First-principles data

InGaNAs [P3m1] was studied in DFT-PBEsol, where its V/N equals 19 Å3/atom.

h-MgO [P63/mmc] (at 12 GPa) was studied in GW (G0W0@PBE), where its theoretical Eg equals 6.3 eV. In the lab, MgO (Fm-3m) at ambient pressure shows a band gap of 7.8 eV.

ZnGeO2 [C2/m] (at 4.5 GPa) was studied in HSE06@PBE, where its theoretical Eg^dir equals 2.725 eV.

Within DFT (LDA), Se5Te [C2] (biaxially strained by -3% in the (010) plane) is found to have a V/N of 24 Å3/atom.

Within r2SCAN+rVV10, CdSnO2 [P4mm] is found to have a V/N of 17 Å3/atom.

Within PBE+rVV10L, WMo3S5Se3 [Pm] (+2% [010] uniaxial strain) is found to have a theoretical Eg^dir of 1.291 eV.

Within DFT-PBE, rock-salt TiN (biaxially strained by +1.5% in the (110) plane) is found to have a V/N of 10 Å3/atom. Measurements on unstrained TiN (Fm-3m) find a volume of 9.49 Å³/atom (diffraction).

Within DFT (LDA), ZrTi3O8 [C2/m] (under 12 GPa) is found to have a lattice parameter a of 8.854 angstrom, a unit cell dimension b of 5.955 angstrom, a c-axis length of 4.610 angstrom, a ρ_calc of 4.958 g cm⁻³, a mean NN distance of 1.923 angstrom and a minimum first-shell distance around O of 1.901 angstrom.

Within DFT-PBE, MgZn2Se3 [Pmm2] is found to have a ρ_calc of 4.399 g cm⁻³, a mean NN distance of 2.502 angstrom, a lattice parameter a of 4.111 angstrom, a unit cell dimension b of 12.35 angstrom, a c-axis length of 5.826 angstrom and a Se-site bond length averaged over the 4 nearest neighbours of 2.522 angstrom.

Within MACE-MPA-0 (machine-learned potential), KLaHfTiO6 [Pmm2] (+2.4% biaxial strain parallel to (100), zero out-of-plane strain) is found to have an energy relative to the unstrained structure of 12.73 meV atom⁻¹ and a mean in-plane stress σ∥ (positive = tensile) of 5.768 GPa.

Within LDA+U, alpha-Fe2O3 [R-3c] (biaxially strained by +4.5% in the (0001) plane) is found to have a magnetic moment per atom of 0.0 μ_B/atom. Experimentally, unstrained Fe2O3 (α (hematite), R-3c) has a saturation moment per atom of 0.002 μB (in a saturating field, along perpendicular to [111], weak ferromagnetic moment of canted antiferromagnet).

NbWAl6 [P4/mmm] (under 12 GPa) was studied in DFT-r2SCAN, where its V/N equals 14 Å3/atom.

RbGeBrI2 [Cm] (+1.2% uniaxial strain along [001]) was studied in DFT-PBEsol (remark: without LO-TO splitting), where its highest optical phonon frequency at Γ equals 167 cm-1.

A sheet of VMoTe4 (lattice parameters set to WMoTe4 values) was studied in BLYP, where its density of states within about 0.2 eV of the Fermi energy equals 0.660 states/eV per atom.

Ba4Se3O [Pm-3m] was studied in MACE-MPA-0 (machine-learned potential) (remark: without LO-TO splitting), where its highest optical phonon frequency at Γ equals 136 cm-1.

IrNi3CuAl5 [P4mm] was studied in SevenNet-0 (machine-learned potential), where its min. optical phonon freq. at Γ (imag. as negative) equals 36.16 cm-1.

MoReS4 [P-6m2] was studied in r2SCAN+rVV10, where its density of states within about 0.2 eV of the Fermi energy equals 0.606 states/eV per atom.

Within vdW-DF-cx, Mg2SiGeO6 [Cm] is found to have an electron effective mass m* of 0.36 m₀.

Within MACE-MPA-0 (machine-learned potential), YLuTa2O8 [C2] (biaxially strained by -2.4% in the (001) plane) is found to have a V/N of 12 Å3/atom.

Cu2HgSnO4 [I-42m] was studied in DFT-PBE, where its ρ_calc equals 7.200 g cm⁻³, its mean NN distance equals 2.083 angstrom, its lattice parameter a equals 5.073 angstrom, its c-axis length equals 9.146 angstrom and its O-site bond length averaged over the 4 nearest neighbours equals 2.135 angstrom.

Co10NiCu [P3m1] was studied in EAM (force field), where its bulk modulus B0 equals 178 GPa.

GeSiO4 [Cmmm] (biaxially strained by +3% in the (001) plane) was studied in PET-OMat-S+D3(BJ) (machine-learned potential), where its V/N equals 9 Å3/atom.

Fe2CoNi [Cmmm] was studied in DFT-PBE, where its V/N equals 11 Å3/atom.

SnZn2O3 [Cmc21] was studied in GLLB-SC, where its theoretical Eg equals 3.1 eV.